GGA-PBE gives Mg3PbSe6Sn2 [C2/m] a compression modulus of 54 GPa. GGA-PBE predicts that corundum-type diindium trioxide has a lattice parameter a of 5.566 Å, a c-axis lattice parameter of 14.73 Å, a ρ of 7.000 g/cm3, a mean distance to the closest neighbouring atom of 2.152 Å and a smallest interatomic separation of 2.152 Å. Experimentally, it has a = 5.487, c = 14.51 Å (α, corundum) and a density of 7.31 g/cm³ (rhombohedral, calculated from the unit cell). DFT-LDA gives AsPSc2 [P4/mmm] a calculated band gap of 0.00 eV. DFT-LDA gives the neutral V(Si) defect (site 2 of 2) in GeO8Si3 [Cmmm] (relative to the pure elements, supercell of 24 atoms) (remark: doubtful: it includes the strain energy of another functional's geometry) a ΔEf of 14.82 eV. GGA-PBE gives AuBi4CuSn4 [C2] a lowest zone-centre optic mode frequency (negative when imaginary) of 25.00 cm-1. PET-OMat-S (machine-learned potential) predicts that the (0001) surface of hcp Rh [P63/mmc] (13.2 Å film) has a surface energy γ of 2.03 J/m². GGA-PBE predicts that In2PSb [Pmn21] has a ρ of 5.100 g/cm3, a mean distance to the closest neighbouring atom of 2.649 Å, a lattice parameter a of 4.450 Å, a unit-cell parameter b of 8.940 Å, a c-axis lattice parameter of 6.260 Å and a mean interatomic distance between phosphorus and its 4 nearest neighbouring atoms of 2.618 Å. PBE+D3(BJ) gives a 2D sheet of Bi2S3Sb2Te3 [Cm] (layer count 2) a mean distance to the closest neighbouring atom of 2.771 Å, a thickness t measured between outermost atomic centres of 17.42 Å and a mean interlayer distance of 9.874 Å. PET-MAD-S 1.6 (machine-learned potential) gives the Ga(Ge) defect in C5GeSi4 [P3m1] (1 out of 4) an energy of substitution of 0.45 eV. GGA-PBEsol gives the (11-20) surface of WMoN [R3m] (7.2 Å film) a mean distance to the closest neighbouring atom of 2.041 Å, a distance between the top and bottom atomic planes of the slab of 6.045 Å and a smallest interatomic separation of 1.942 Å. GGA-PBEsol predicts that the (100) surface of As2CuMnSr [I-4m2] (slab thickness = 4.0 Å) has a surface energy γ of 0.86 J/m². SevenNet-0 (machine-learned potential) predicts that KAg2AsO4 [I-42m] has an atomic volume of 16.3 Å3/atom. Experiment gives it a volume of 15.42 Å³/atom (293 K, diffraction). GGA-PBE predicts that the (110) surface of Ge2HfSi2Ti [F222] (slab thickness = 6.5 Å) has a surface energy γ of 1.47 J/m². GGA-PBE gives the (110) surface of FeNi2 [I4/mmm] (slab thickness = 8.9 Å) a total magnetic moment per atom of 1.35 μB/atom. PBEsol+D3 predicts that the As(P) defect in aluminum monophosphide [Imm2] (doped at 1 in 16, biaxially strained by -1% in the (110) plane) (remark: doubtful: it includes the strain energy of another functional's geometry) has an energy of substitution of 0.30 eV. PET-MAD-S 1.6+D3(BJ) (machine-learned potential) gives Ga4N3P [P-43m] an atomic volume of 13.2 Å3/atom.